{"formula": "Fe₂Ni₅Si", "sg": "P4/mmm, tetragonal", "xc": "DFT-r2SCAN", "volume [Å³ per atom]": 11}
{"formula": "AgSbTe2", "sg": "I-42d", "xc": "r2SCAN+rVV10", "volume [Å³ per atom]": 27, "experiment": "AgSbTe2 (P4/mmm): volume = 27.91 Å³/atom (293 K, diffraction)"}
{"formula": "Ba₄Cu₃FeO₈", "sg": "P4₂/mmc, tetragonal", "xc": "r2SCAN+U", "volume [Å³ per atom]": 15}
{"formula": "TaCo₂Al₅", "sg": "I4/mmm, tetragonal", "xc": "DFT-r2SCAN", "volume [Å³ per atom]": 13}
{"formula": "BaZnH₄", "sg": "P2₁/m, monoclinic", "xc": "DFT-r2SCAN", "volume [Å³ per atom]": 14}
{"formula": "Ni₃MnO₄", "sg": "I4/mmm, tetragonal", "xc": "r2SCAN+U", "volume [Å³ per atom]": 10}
{"formula": "Pd2InTe4", "sg": "C2/m", "xc": "r2SCAN+rVV10", "volume [Å³ per atom]": 27}
{"formula": "CaFeSi2O6", "sg": "C2/c", "xc": "r2SCAN+U", "volume [Å³ per atom]": 11, "experiment": "volume = 11.35 Å³/atom (diffraction)"}